1. BiI3-type VBr3, sheet, 2-layer: DFT-LDA net magnetic moment 0.50 μB per atom
2. CSi2 (C2/m), As substituting for Si (next to 1 C), 12.5% As: DFT (PBE) lattice constant a 11.41 Å, lattice constant b 3.308 Å, lattice constant c 4.877 Å, mean distance from the doped site to its nearest neighbour 2.154 Å, change in volume per atom 2.518 %
3. WMoN (I4_1md): DFT (PBE) density of states within about 0.4 eV of the Fermi level 0.611 states/eV per atom
4. emplectite (CuBiS2), neutral Bi monovacancy (V_Bi), 32-atom supercell: WC calculated gap between filled and empty levels 0.000 eV
5. Cr3TaCN3(11-20) surface (P3m1), film 5.5 angstroms in thickness: DFT (PBEsol) (remark: doubtful) surface energy 2.54 J/m²
6. Al5P2As2Sb(010) surface (Imm2), film 8.1 angstroms in thickness: r2SCAN meta-GGA ionization potential 5.10 eV
7. MgSc2S4 thiospinel, neutral Mg monovacancy (V_Mg), 28 atoms per supercell, pure elements as reference: DFT (PBEsol) formation energy 5.27 eV
8. PbSb2O6-type SrSb2O6(10-11) surface, film 14.0 angstroms in thickness: DFT (PBEsol) calculated band gap 2.22 eV [measured: bulk SrSb2O6 (P-31m): band gap = 5.0 eV (powder, optical)]
9. NbSi3C4 (P3m1), vanadium substituting for Nb, 1-in-4 replacement: PET-OMat-S (machine-learned potential) substitution energy -0.41 eV
10. BiSbSeTe2 (R3m), sheet, layer number N = 1: r²SCAN+D4 calculated band gap 1.25 eV
11. Ge5SiN8 (R-3m), neutral Ge monovacancy (V_Ge) (4-fold site), 28 atoms per supercell, pure elements as reference: DFT (PBE) (remark: doubtful: it includes the strain energy of another functional's geometry) formation energy 7.84 eV
12. VTaC2 (P4/mmm): WC (remark: doubtful: it includes the strain energy of another functional's geometry) formation energy -0.53 eV per atom
13. PdNi3 (Pmmm), (110) surface, 4.1 Å film: WC work function 5.01 eV
14. AlInGa4Sb6 (Cm): r²SCANh calculated band gap 0.74 eV
15. In5P2AsSb2(11-20) surface (R3m), film 6.5 angstroms in thickness: HSEsol electron affinity 4.36 eV
16. δ-GaSe (P63mc), sheet, 2 layers: HSE06+D3(BJ) calculated smallest direct gap 2.389 eV [measured: GaSe (P63mc): band gap = 2.3 eV (film, 3 layers, 77 K, scanning tunnelling spectroscopy)]
17. Si (Ia-3), (001) surface, 10.0 Å film, hydrogen-capped: DFT (PBE) surface energy relative to the bulk and H2 molecules 0.069 J/m²
18. Janus SnSSe (P3m1), sheet, 4-layer: PBE+D3(BJ) cleavage energy 0.38 J/m²
19. MgZnO2 (R3m), (11-20) surface, 9.8 Å film: PBE0@PBE ionization potential 7.41 eV
20. ZrO2 (P4_2/nmc), N substituting for O (N_O), 1-in-16 replacement: DFT (PBEsol) net spin moment of the cell 1 μB, largest spin moment on one atom 0.426 μB
21. Sn4SSe7 (Pm): PBE+D3(BJ) mean spacing of the layers 5.993 Å
22. Y2BNBr2 (Cm), sheet, layer number N = 1: PBE+D3(BJ) density of states within about 0.2 eV of the Fermi level 0.342 states/eV per atom
23. MnNbAs2(10-10) surface (P-3m1), film 9.3 angstroms in thickness: DFT (PBE) surface energy 1.05 J/m²
24. Sn3S5Se (Cm), As substituting for S (As_S) (site 5 of 5), doped with 6.67% arsenic: PBE+D3(BJ) lattice constant a 13.01 Å, lattice constant b 3.732 Å, lattice constant c 8.532 Å, mean distance from the doped site to its 3 nearest neighbours 2.697 Å, change in volume per atom -2.043 %